Simulation summary

γ-InSe (space group R3m) (+2.4% biaxial strain in the (10-10) plane) was studied in r²SCAN+D3(BJ), where its atomic volume equals 30.7 Å^3/atom. Within r²SCAN+D3(BJ), C4H5BrN2O (space group P-1) (at 1 GPa) is found to have a lowest zone-center optical phonon frequency (negative if imaginary) of 39.09 1/cm. Within r²SCAN+SOC, tetragonal Mo₃Au₂ (space group I4/mmm, no. 139) is found to have an atomic volume of 16.3 Å^3/atom. Ga5P2AsSb2 (space group Imm2) was studied in DFT-PBEsol, where its E_f equals -0.21 eV atom⁻¹. Within vdW-DF-cx, rhombohedral Rb₄HgP₂ (space group R3̄m, no. 166) is found to have a hole effective mass (harmonic mean over directions) of 1.588 m_e, a Hill shear modulus of 7.17 GPa, a polycrystalline Young's modulus (Hill) of 19.26 GPa, an elastic stiffness coefficient c11 of 32.96 GPa and an elastic stiffness coefficient c12 of 17.44 GPa. Within DFT-r2SCAN, tetragonal Ti₄CoCu₈Al₃ (space group P4/mmm, no. 123) (under biaxial strain of +1.6% in the (001) plane, other dimensions fixed) is found to have a net spin moment of 0.33 μ_B/atom. Within mTASK, Nb4CO2N (space group P4/mmm) is found to have a D(E) averaged from about 0.4 eV below to about 0.4 eV above E_F of 0.457 states/eV per atom. Within DFT-r2SCAN, rhombohedral RbK₂Cu₃P₂ (space group R3̄m, no. 166) (+1.5% [112̄0] uniaxial strain) is found to have a hole effective mass (harmonic mean over directions) of 0.833 m_e, a ΔE vs. the undeformed cell of 0.491 meV per atom and a uniaxial tensile stress (negative in compression) of 0.438 GPa. Within rev-vdW-DF2, monoclinic N (space group C2/c, no. 15) (under 4 GPa pressure) is found to have a theoretical bandgap energy of 6.40 eV. Experiment gives N2 (Pa-3) an optical gap of 8.5 eV (film, 6 K, VUV absorption). Within AM05, trigonal Cs₂LiRhF₆ (space group P3̄m1, no. 164) (remark: doubtful: it includes the strain energy of another functional's geometry) is found to have an E_f of -2.32 eV atom⁻¹. Within PET-OMat-S+D3(BJ) (machine-learned potential), rhombohedral As₂SSe₂ (space group R3̄m, no. 166) (-1.2% [112̄0] uniaxial strain) is found to have an atomic volume of 21.7 Å^3/atom. Within DFT-PBEsol, cubic NbCr₃C₄ (space group Pm3̄m, no. 221) (-1% (001) biaxial strain) is found to have an atomic volume of 9.0 Å^3/atom.